DFT results

Formula & Symmetry & System & experimental value & Theory & Remark & Result \\
\hline
InGaPAs & P3m1, no. 156 & - & - & r2SCAN & doubtful: so small a gap may close between the k-points & computed E$_{g}$ 0.09 eV \\
Sn$_{4}$S$_{5}$SeTe$_{2}$ & Cm, no. 8 & (010) biaxial strain, ε = +4.5% & - & PBEsol & - & computed E$_{g}$ 0.00 eV \\
InGaSSe & R3m, no. 160 & +3% strain applied along the [11$\bar{2}$0] axis & - & r2SCAN+D3(BJ) & - & m$_{e}$* 0.14 m0 \\
SrGeTeS$_{6}$ & P$\bar{3}$1m, no. 162 & - & - & PET-OMAD-S (machine-learned potential) & - & largest normal-mode wavenumber at the simulation cell's Brillouin-zone center 349.7 cm⁻¹; relative energy vs. P312 ordering 60.73 meV/atom \\
CsK$_{2}$CrF$_{6}$ & Fm$\bar{3}$m, no. 225 & - & - & PBE+U & - & E$_{form}$ -3.02 eV per atom \\
Hf$_{2}$NS & P4/mmm, no. 123 & - & - & PET-MAD-S 1.6 (machine-learned potential) & - & E$_{form}$ -1.29 eV per atom \\
Ru2CoCu & Pmmm & -1.5% biaxial strain in the (001) plane & - & MACE-MPA-0 (machine-learned potential) & - & strain-induced change in total energy 6.462 meV/atom; average in-plane stress (σ$_{xx}$ + σ$_{yy}$)/2 (tensile > 0) -5.518 GPa \\
In$_{4}$GaBi$_{5}$ & R3m, no. 160 & (0001) biaxial strain, ε = +1.5% & - & PBE+D3(BJ) & doubtful & electronic density of states near the Fermi level (within about 0.2 eV) 0.117 states/eV per atom \\
GaN & P$\bar{6}$m2, no. 187 & - & - & LDA & - & electronic density of states near the Fermi level (within about 0.2 eV) 0.282 states/eV per atom; average Fermi velocity 4.977 10⁵ m/s \\
CoPtNi$_{2}$ & C2/m, no. 12 & - & - & PBE & - & unit-cell parameter a 8.502 angstrom; b lattice parameter 2.632 angstrom; cell length c 4.474 angstrom; D$_{calc}$ 12.54 g/cm³; average nearest-neighbor distance ⟨d$_{NN}$⟩ 2.531 angstrom; conventional unit cell angle β 100.6 ° \\
marcasite-type FeSe2 & Pnnm & - & formation enthalpy = -109 kJ/mol (give or take 0.052, at 298 K) & revTPSS & doubtful: it includes the strain energy of another functional's geometry & E$_{form}$ -0.37 eV per atom \\
PbTe & P6$_{3}$/mmc, no. 194 & - & PbTe (phase not stated): band gap = 0.31 eV (298 K, direct, at L point) & GW (G0W0@PBE) & - & computed E$_{g}$ 1.36 eV \\
hcp Y & P63/mmc & +1.5% uniaxial strain along [11-20] & - & MEAM (force field) & - & strain-induced change in total energy 1.375 meV/atom; σ (uniaxial, tension positive) 0.877 GPa \\
W4CoNi & R-3m & - & - & PBE & - & electronic density of states near the Fermi level (within about 0.2 eV) 1.046 states/eV per atom; spin polarization ratio near the Fermi energy -5.22 %; highest spin moment of any atom 0.694 μB \\
MnZnOS & P3m1, no. 156 & - & - & SevenNet-l3i5 (machine-learned potential) & - & Hill shear modulus 18.28 GPa; Hill Young's modulus E$_{H}$ 50.77 GPa; elastic tensor component C$_{11}$ 125.7 GPa; elastic tensor component C$_{12}$ 80.41 GPa; elastic tensor component C$_{13}$ 51.74 GPa; elastic tensor component C$_{33}$ 90.21 GPa \\
CoRuNi & P3m1, no. 156 & - & - & revPBE & doubtful: it includes the strain energy of another functional's geometry & E$_{form}$ 0.17 eV per atom \\
AgNa$_{4}$Cl$_{5}$ & Immm, no. 71 & (001) biaxial strain, ε = -3% & - & CHGNet 0.3.0 (machine-learned potential) & - & average volume per atom 22.2 Å^3/atom \\
PtIn2 & Fm-3m & - & density = 10.94 g/cm³ (damiaoite, given as specific gravity), a = 6.35 Å (C1 (fluorite or antifluorite type)) & PBEsol & - & D$_{calc}$ 10.89 g/cm³; average nearest-neighbor distance ⟨d$_{NN}$⟩ 2.761 angstrom; unit-cell parameter a 6.375 angstrom; mean distance d$_{avg}$ of the 4 nearest atoms from the In site 2.761 angstrom \\
CdSnO$_{3}$ & R32, no. 155 & (11$\bar{2}$0) biaxial strain, ε = +3% & - & PBE & - & ε$_{zz}$ (z normal to the (11$\bar{2}$0) plane) -3.017 % \\
β-TeO$_{3}$ & - & at 15 GPa & - & PBE+D3(BJ) & without LO-TO splitting & maximum zone-center phonon frequency (no LO-TO splitting) 720 cm⁻¹ \\
W2ZnAl & P4/mmm & - & - & SevenNet-l3i5 (machine-learned potential) & - & Hill shear modulus 42.73 GPa; Hill Young's modulus E$_{H}$ 119.9 GPa; elastic tensor component C$_{11}$ 325.2 GPa; elastic tensor component C$_{12}$ 165.3 GPa; elastic tensor component C$_{13}$ 166.1 GPa; elastic tensor component C$_{33}$ 231.8 GPa \\
SiO$_{2}$ & I4$_{1}$/amd, no. 141 & at 1.5 GPa & SiO2 (P42/mnm) at ambient pressure: optical gap = 8.75 eV (single crystal, 290 K, optical absorption threshold) & HSE06@PBE & - & computed E$_{g}$ (direct) 8.674 eV \\
MgSiN2 & P3m1 & - & MgSiN2 (wurtzite-type superstructure, orthorhombic, Pna21): band gap = 5.6 eV (powder, X-ray absorption and emission spectroscopy) & RPBE & - & computed E$_{g}$ 1.38 eV \\
cubic InAs & F$\bar{4}$3m, no. 216 & (111) biaxial strain, ε = +2.4% & unstrained InAs (F-43m): highest zone-centre phonon = 215 cm⁻¹ (polycrystal, far-infrared reflectivity) & GFN1-xTB (tight binding) & without LO-TO splitting & maximum zone-center phonon frequency (no LO-TO splitting) 222 cm⁻¹ \\
Zr$_{3}$Nb$_{2}$N$_{5}$ & R$\bar{3}$m, no. 166 & - & - & r2SCAN & doubtful: two programs disagree under PBEsol & cell length c 39.06 angstrom \\
SnSi$_{3}$C$_{2}$Ge$_{2}$ & P3m1, no. 156 & (0001) biaxial strain, ε = -1% & - & LDA & - & unit-cell parameter a 3.531 angstrom; cell length c 24.02 angstrom; D$_{calc}$ 4.765 g/cm³; average nearest-neighbor distance ⟨d$_{NN}$⟩ 2.057 angstrom; shortest bond length from Ge to its first coordination sphere 2.268 angstrom; longest Ge bond length in the first coordination shell 2.377 angstrom \\
Si$_{5}$Ge$_{7}$ & Cm, no. 8 & - & - & MACE-MPA-0 (machine-learned potential) & - & compression modulus 81 GPa \\
InGa$_{2}$As$_{3}$ & P3m1, no. 156 & - & - & PET-OMat-S (machine-learned potential) & - & average volume per atom 25.8 Å^3/atom \\
Be$_{2}$Cd$_{3}$S$_{4}$Te & I$\bar{4}$m2, no. 119 & - & - & PBEsol & - & elastic tensor component C$_{13}$ 56.53 GPa; elastic tensor component C$_{33}$ 96.24 GPa; elastic tensor component C$_{44}$ 13.39 GPa; Poisson's ratio (Hill) 0.374; v$_{L}$ (polycrystal) 4.412 km s⁻¹; transverse elastic wave velocity in the polycrystal 1.982 km s⁻¹ \\
LiOH & P4/nmm, no. 129 & +0.75% strain applied along the [100] axis & unstrained LiOH (P4/nmm): refractive index = 1.464 & LDA & - & one-third of the trace of the high-frequency dielectric tensor 2.425; mean long-wavelength refractive index 1.557 \\
NbSe2 & P63/mmc & - & - & optB88-vdW & - & electronic density of states near the Fermi level (within about 0.2 eV) 0.886 states/eV per atom \\
SnSi$_{5}$Ge$_{6}$ & Pm, no. 6 & uniaxial [100] strain of +1.6%, laterally clamped & - & r2SCAN & doubtful & m$_{e}$* 0.15 m0 \\